First-principles data

PdNiSi2 [#11] was studied in LDA (remark: doubtful: it includes the strain energy of another functional's geometry), where its formation energy equals -0.57 eV per atom.

TiW6 [#12] was studied in SevenNet-l3i5 (machine-learned potential), where its VRH shear modulus G equals 63.98 GPa, its Hill-averaged Young's modulus equals 177.9 GPa, its Poisson's ratio from the Hill-averaged bulk and shear moduli equals 0.390, its aggregate compressional wave velocity VP equals 4.597 km/s, its aggregate shear-wave velocity VS equals 1.951 km/s and its Debye characteristic temperature from elastic data equals 259.3 K.

the (11-20) ordered Cd0.5Zn0.5O surface [#160] (slab thickness = 6.9 Å) was studied in PBE, where its specific surface energy equals 0.61 J m-2.

CaCdS2O8 [Amm2] was studied in vdW-DF2 (remark: doubtful), where its mh* (harmonic average over directions) equals 3.247 m_0.

A freestanding sheet of Ge2SbAlSe5 [#156] (1 monolayer) was studied in rev-vdW-DF2, where its formation energy equals -0.36 eV per atom.

The (010) surface of ZrTiN2 [Pmmn] (6.6 Å film) was studied in SevenNet-0 (machine-learned potential), where its specific surface energy equals 1.38 J m-2.

the (110) chalcopyrite CuGaSe2 surface (slab thickness = 7.8 Å) was studied in HSE06, where its calculated minimum direct band gap equals 2.200 eV. Experiment gives bulk CuGaSe2 (chalcopyrite, I-42d) a band gap of 1.68 eV.

A neutral Se-on-W antisite in ordered W0.5Mo0.5Se2 [#187] (periodic cell with 24 atoms) was studied in HSE06, where its calculated largest spacing between adjacent energy levels near the Fermi level equals 0.411 eV and its calculated energy of the lowest unoccupied state relative to the highest occupied state equals 0.000 eV. Experiment gives W0.5Mo0.5Se2 (monolayer, P63/mmc) an optical gap of 1.57 eV (monolayer, 300 K, photoluminescence).

InGaAl2AsSb3 [#6] was studied in PET-OMAD-S (machine-learned potential), where its VRH shear modulus G equals 24.41 GPa, its Hill-averaged Young's modulus equals 62.95 GPa, its max. Γ phonon freq. (computed cell) equals 315.8 cm^-1, its Ga2Al2AsSb3–In2Al2AsSb3 mixing energy (Pm endmembers as reference) equals 3.656 meV per atom, its Poisson's ratio from the Hill-averaged bulk and shear moduli equals 0.289 and its Vickers hardness predicted by an empirical model equals 3.687 GPa.

Within LDA, Ti4InC2Sb [#187] is found to have a DOS near EF (about ±0.2 eV) of 0.445 states/eV per atom.

The (0001) surface of Cu3Ga [P63/mmc] (4.3 Å film) was studied in r²SCAN, where its workfunction equals 4.62 eV.

Within AM05, the (001) Ni3Al4 surface [#12] (slab thickness = 9.1 Å) is found to have a workfunction of 4.20 eV.